Computed values

| Formula | Space group | Case | Theory | Remark | Result | lab value |
|---|---|---|---|---|---|---|
| ErBiO4 | P2/c | - | r2SCAN | - | V/N 12.8 Å3/atom | - |
| GaCd2AsS2 | Pmn21 | - | r²SCAN+rVV10 | - | V/N 24.1 Å3/atom | - |
| BaHgSn | P63/mmc | - | r2SCAN | - | V/N 34.2 Å3/atom | volume = 33.17 Å³/atom (diffraction) |
| ZnCd2Mg4Li14Si7Te28 | I-4 | - | r2SCAN | - | calculated E_g 2.06 eV | - |
| ZrHfO4 | P2/c | - | r2SCAN | - | net magnetic moment μ 0.00 μB per atom | - |
| SrZnC2N4 | Ccce | - | r²SCANh | - | total (electronic + ionic) dielectric constant 10.5 | - |
| Sc3SiB5 | R32 | spin-orbit: if heavy | phonons alone in r²SCAN, at 300 K | - | resistivity due to phonon scattering at 300 K, calculated with the r2SCAN functional and any correction for spin-orbit interaction 8.80 uOhm cm; electron MFP at 300 K (r²SCAN, incl. SOC correction if any) 13.8 nm | - |
| B2O3 | Cmcm | - | HSE06 | - | calculated minimum direct band gap 7.64 eV | - |
| InAgTe2 | R3m | temperature: 300, bands: hse06, doping: 20 | Boltzmann transport at a constant relaxation time (r²SCAN's bands fitted to HSE06's, with spin-orbit coupling) | - | CRTA Seebeck coefficient α at a p-type carrier density of 10²⁰ cm⁻³ and 300 K 78 μV/K; conductivity effective mass at a hole concentration of 10²⁰ cm⁻³ and 300 K 0.40 m_0; complexity factor (p-type, 10²⁰ carriers/cm³, 300 K) 2.1 | - |
| Cd4SeS3 | P-4m2 | wavelength: 405, thickness: 500, diameter: 20, bias: 1.2, gap: HSE06, bands: semilocal | AMSET (on r²SCAN's bands) | - | electron mobility (μ_e) in the PD 317.9 cm²/(V s); hole mobility in the photodiode 17.4 cm²/(V s) | - |
| LaAsO4 | I41/amd | temperature: 300 | Boltzmann equation in PET-MAD, on a structure that the potential relaxed and DFT didn't | - | fractional contribution of the wave-like channel to κ_ph at T = 300 K from the BTE using a machine-learning potential (MLP) 3.71 %; fraction of the scattering of heat-carrying phonons arising from four-phonon (4ph) processes at 300 K in a Boltzmann transport calculation with a machine learning interatomic potential (MLIP) 6.4 %; phonon MFP at 50% of cumulative κ_L at 300 K from the Boltzmann transport equation with an MLIP 33.6 nm; a-axis lattice thermal conductivity at 300 K (BTE, machine-learned potential) 7.31 W m-1 K-1; bb component of the lattice thermal conductivity tensor at 300 K (BTE with MLIP force constants) 7.31 W m-1 K-1; κ_L,c(300 K) from MLIP + phonon BTE 12.33 W m-1 K-1 | - |
| Be4SeO7 | F-43m | temperature: 300 | r2SCAN | - | lattice contribution to the c-axis thermal conductivity at 300 K from Boltzmann transport theory at the r2SCAN level 50.37 W m-1 K-1 | - |
| Co4FeMn4Ti3Ge4 | R3m | - | r2SCAN | - | bulk modulus K 156 GPa | - |
| Pd3K2Te4 | P4/nmm | - | HSE06 | - | V/N 35.7 Å3/atom | - |
| CdF2 | P42/mnm | temperature: 300 | r2SCAN | - | lattice contribution to the c-axis thermal conductivity at 300 K from Boltzmann transport theory at the r2SCAN level 3.17 W m-1 K-1 | CdF2 (Fm-3m): thermal conductivity = 4.3 W/(m K) (300 K) |
| PtFeKO4 | Pnma | - | r²SCAN+U | - | shear modulus G 37 GPa; Young's modulus 91 GPa | - |
| Ti8C6N | Fm-3m | - | r2SCAN | - | formation energy from the elements -1.10 eV atom⁻¹ | - |
| InCsSb4 | C2 | - | r2SCAN | - | net magnetic moment μ 0.00 μB per atom | - |
| KTlSe | P21/m | - | r²SCAN+rVV10 | - | formation energy from the elements -0.88 eV atom⁻¹ | - |
| HoCrO3 | Pnma | - | r²SCAN+U | 4f moments left out | highest magnetic moment on any atom 2.37 μB; J_s 0.00 T; energy change from FM to the most stable non-FM ordering -23 meV per magnetic atom | ordered moment = 7.75 μB (for Ho, canted structure, neutron diffraction) |
| WTi | C2/m | - | r2SCAN | - | formation energy from the elements 0.04 eV atom⁻¹ | - |
| Ga2TeS4 | I4/m | - | HSE06+D3 | - | formation energy from the elements -0.56 eV atom⁻¹ | - |
| MnCu4Sn | F-43m | - | r²SCAN, at 300 K with vibrations | - | mean atomic volume at T = 300 K (r²SCAN, lattice vibrations included) 14.07 Å3/atom | - |
| BiTbO3 | R3c | - | HSE06 | 4f levels left out | calculated E_g 4.44 eV | - |